First-principles data

optB88-vdW run on chalcopyrite MgSiAs2 finished: calculated widest gap near the Fermi level = 1.267 eV, calculated gap between filled and empty levels = 1.267 eV; vs experimental value: optical gap = 1.83 eV (at an unstated temperature)
PBEsol run on Ni4TiAs2 (P4_2/mnm, tetragonal) finished: density = 8.201 g/cm³, mean distance to the nearest neighbour = 2.364 Å, lattice constant a = 6.868 Å, lattice constant c = 3.713 Å, mean distance from Ti to its 18 nearest neighbours = 2.963 Å
PBE0@PBE run on Li4H4SeSO10 (P1, triclinic) finished: calculated band gap = 7.3 eV
r²SCAN run on NiLaMg2 (Cmcm, orthorhombic), (001) facet, film thickness 16.5 Å (remark: doubtful: it includes the strain energy of another functional's geometry) finished: surface energy = 1.0 J/m²
PBE run on Al2Cu2Ag (R3m, rhombohedral), Ga_{Al} (next to 3 Ag, 6 Al and 3 Cu), 1 of 14 replaced finished: lattice constant a = 2.829 Å, lattice constant c = 31.89 Å, mean distance from the doped site to its 12 nearest neighbours = 2.789 Å, change in volume per atom = 0.180 %
PBEsol run on VO2, (100) slab, thickness t ≈ 9 Å finished: work function = 5.9 eV
PBEsol run on rock-salt YSb (Fm-3m), As substituting for Sb, 1 in 16 finished: substitution energy = -0.6 eV
HSE06@PBE run on InAlO3 (R3m), (11-20) surface, 11.4 Å film finished: electron affinity = 4.4 eV
optB88-vdW run on CrF3 (R-3c, rhombohedral), Zn_{Cr}, 12.5% Zn-doped finished: calculated widest gap near the Fermi level = 1.156 eV, calculated gap between filled and empty levels = 0.000 eV
r²SCAN run on wurtzite CdSe (P63mc), (10-10) surface, 3.8 Å film finished: mean distance to the nearest neighbour = 2.578 Å, distance between the film's outermost nuclei = 1.859 Å, shortest distance between two atoms = 2.578 Å
PBE run on SnCuAs2 (I-42d, tetragonal) finished: formation energy = 0.0 eV per atom
PBEsol run on Zn9Te8Cl (Cm, monoclinic), two solute atoms near each other (remark: doubtful) finished: interaction energy of the pair (negative for attraction) = -1.335 eV
PBEsol run on InZrMgC (P-6m2, hexagonal), B_{C}, 1 of 8 replaced finished: substitution energy = 1.0 eV
PBEsol run on In3La, (111) slab, approximately 8 Å thick, with Pb on the outermost In sites finished: work function = 3.7 eV
PBEsol run on Ga3P2Sb (P3m1), (11-20) surface, 4.0 Å film finished: mean distance to the nearest neighbour = 2.345 Å, distance between the film's outermost nuclei = 3.053 Å, shortest distance between two atoms = 2.287 Å
WC run on rocksalt ScSb (Fm-3m, cubic), (001) facet, film thickness 5.9 Å (remark: doubtful) finished: density of states within about 0.2 eV of the Fermi level = 0.147 states/eV per atom
r²SCAN run on Hf3N4 (I-43d, cubic), Cu_{i}[0], 28-atom simulation cell finished: largest shift of a host atom = 0.310 Å
PET-OMat-S (machine-learned potential) run on Ga5CoY (P4/mmm, tetragonal), V_{Co}[0], 28-atom supercell, referenced to the pure elements finished: formation energy = 1.6 eV
PBE run on ordered Mg0.375Zn0.625O (Amm2, orthorhombic), V_{Zn}[0] (site 1 of 3), 32-atom supercell, referenced to the pure elements (remark: doubtful: it includes the strain energy of another functional's geometry) finished: formation energy = 5.9 eV
r²SCAN run on NiFeB (Amm2, orthorhombic), Cu_{Ni} (site 2 of 3), 1 of 8 replaced finished: density of states within about 0.4 eV of the Fermi level = 0.558 states/eV per atom, spin polarisation near the Fermi level = -51.28 %, net spin moment of the cell = 20.59 μB, largest spin moment on one atom = 2.578 μB
PBE run on zincblende MgSe finished: lattice constant a = 5.992 Å, density = 3.188 g/cm³, mean distance to the nearest neighbour = 2.595 Å, mean distance from Mg to its 4 nearest neighbours = 2.595 Å; vs experimental value: MgSe (cubic): density = 4.2 g/cm³
PBE run on Fe3Ge (Pm-3m, cubic), V_{Ge}[0], 32-atom simulation cell finished: mean outward shift of the defect site's first shell of neighbours = -0.052 Å, largest shift of a host atom = 0.052 Å
revTPSS run on ordered PbSe0.125S0.875, 2D sheet finished: electron effective mass = 0.16 electron masses
r²SCAN run on ordered Sn0.5Ge0.5O2 (P2, monoclinic) finished: highest zone-centre vibration of the computed cell = 893.3 cm⁻¹